DFT results

r2SCAN meta-GGA predicts that AlCr (P4/nmm) has a V/N of 12.9 Å^3/atom.

MACE-MPA-0 (machine-learned potential) gives Y5SiTe5 (C2/m) a V/N of 31.3 Å^3/atom.

GGA-PBEsol predicts that NbPdGa (I4mm) has a V/N of 15.2 Å^3/atom.

r2SCAN meta-GGA gives Co3MoSi4 (R3) a V/N of 11.8 Å^3/atom.

MEAM (force field) predicts that CoFe6 (R-3m) has a V/N of 11.7 Å^3/atom.

r2SCAN meta-GGA predicts that K2RbBr3 (P1) has a V/N of 38.1 Å^3/atom.

PET-MAD-S 1.6 (machine-learned potential) predicts that PtSr2H6 (Cmce) has a V/N of 12.1 Å^3/atom.

r2SCAN+D3(BJ)-ATM gives In2SrP2 (R-3m) a V/N of 26.1 Å^3/atom. Experiment gives In2SrP2 (P63/mmc) a volume of 25.86 Å³/atom (90 K, diffraction).

r2SCAN+rVV10 predicts that CrLaAs2 (R-3m) has a V/N of 21.9 Å^3/atom.

r2SCAN meta-GGA gives Y2Cu3Ga2 (C2/m) a V/N of 17.8 Å^3/atom.

GGA-PBEsol gives M'-TaYO4 (P2/c) a V/N of 12.1 Å^3/atom. Experiment gives TaYO4 (P2/c) a volume of 12.21 Å³/atom (diffraction).

MACE-MPA-0 (machine-learned potential) gives NiCo8Fe2Mn (Cmm2) a V/N of 11.3 Å^3/atom.

mBEEF gives MnMgRbCsF6 (Pmmm) a V/N of 15.3 Å^3/atom.

PET-MAD-S 1.6 (machine-learned potential) gives Cd3Hg3Se2Te4 (Pmm2) a V/N of 33.2 Å^3/atom.

GGA-PBEsol gives Heusler Pd2MgSb a V/N of 16.8 Å^3/atom.

PET-OMAD-S+D3(BJ) (machine-learned potential) gives Al2Mg2Se5 (P-3m1) a V/N of 22.0 Å^3/atom.